{"formula": "ReSTe", "sg": "R3m", "xc": "r2SCAN+D3(BJ)", "formation energy from the elements [eV/atom]": -0.09}
{"formula": "Cu₂AgCo₅", "sg": "Pm", "case": "(100) plane strained biaxially by +0.8%", "xc": "DFT (PBE)", "volume per atom [Å³/atom]": 12.2}
{"formula": "Pt2Si", "sg": "P-62m", "case": "at 5 GPa", "xc": "DFT (PBEsol)", "computed band gap [eV]": 0.00}
{"formula": "NiPtRu₂", "sg": "Pmmm", "xc": "r2SCAN meta-GGA", "a-axis lattice constant [Å]": 2.666, "lattice constant b [Å]": 3.791, "length of lattice vector c [Å]": 5.278, "mass density [g/cc]": 14.19, "mean nearest-neighbor separation [Å]": 2.528}
{"formula": "Ta₂O₅", "sg": "Cmmm", "case": "+2% uniaxial deformation along [010]", "xc": "DFT (PBE)", "remark": "without LO-TO splitting", "highest Γ-point phonon frequency [1/cm]": 797}
{"formula": "trigonal Te", "xc": "r2SCAN meta-GGA", "remark": "without LO-TO splitting", "highest Γ-point phonon frequency [1/cm]": 142, "measured": "highest zone-centre phonon 141 cm⁻¹ (Raman at room temperature)"}
{"formula": "Fe", "sg": "I4/mmm", "case": "shear strain of +6.75% between the [100] and [001] directions", "xc": "DFT (PBE)", "mean nearest-neighbor separation [Å]": 2.419, "distance from iron to the closest atom in its first coordination shell [Å]": 2.419, "maximum distance from Fe to its first-shell neighbors [Å]": 2.572}
{"formula": "CsCl-type RhFe", "xc": "WC", "net magnetization [μB/atom]": 2.08, "measured": "saturation moment per atom 1.85 μB (CsCl-type, polycrystal, 52.0 at.% Rh; high-temperature ferromagnetic phase, extrapolated to 0 K, magnetization)"}
{"formula": "Sn₆Cr₆Gd", "sg": "Cmmm", "xc": "PBE+U", "formation energy from the elements [eV/atom]": 0.06}
{"formula": "Al₃Sc₂YN₆", "sg": "C2/m", "case": "(001) plane strained biaxially by -1%", "xc": "PET-OMAD-S (machine-learned potential)", "E(ε) − E(0) [meV per atom]": 3.026, "mean in-plane normal stress in the tension-positive convention [GPa]": -4.757}
{"formula": "InScN₂", "sg": "R3̄m", "case": "under 12 GPa pressure", "xc": "DFT (PBEsol)", "a-axis lattice constant [Å]": 3.196, "length of lattice vector c [Å]": 15.26, "mass density [g/cc]": 6.928, "mean nearest-neighbor separation [Å]": 2.223, "distance from indium to the closest atom in its first coordination shell [Å]": 2.279, "maximum distance from In to its first-shell neighbors [Å]": 2.279}
{"formula": "Pt₃Ru₅", "sg": "P6̄m2", "case": "(0001) plane strained biaxially by +1%", "xc": "MACE-MPA-0 (machine-learned potential)", "volume per atom [Å³/atom]": 14.7}
{"formula": "InScY₂N₄", "sg": "Cm", "xc": "PW91", "harmonic mean of the directional hole effective masses [m_e]": 0.575}
{"formula": "BiSrSi₂", "sg": "P4/mmm", "case": "under 0.5 GPa pressure", "xc": "MS2", "remark": "doubtful", "mean magnitude of the group velocity on the Fermi surface [10⁵ m/s]": 5.579}
{"formula": "Al₂Ce₂GeSi", "sg": "Imm2", "case": "-1% uniaxial deformation along [001]", "xc": "DFT (PBE)", "N(E) within ~0.2 eV of E_F [states/eV per atom]": 2.238, "spin polarization near E_F [%]": 79.00, "highest spin magnetic moment among all atomic sites [μB]": 0.714, "E(ε) − E(0) [meV per atom]": 0.918, "stress along the uniaxial loading direction (positive for tension) [GPa]": -1.288}
{"formula": "GaYN₂", "sg": "P3m1", "xc": "rSCAN", "effective mass of electrons [m_e]": 0.15}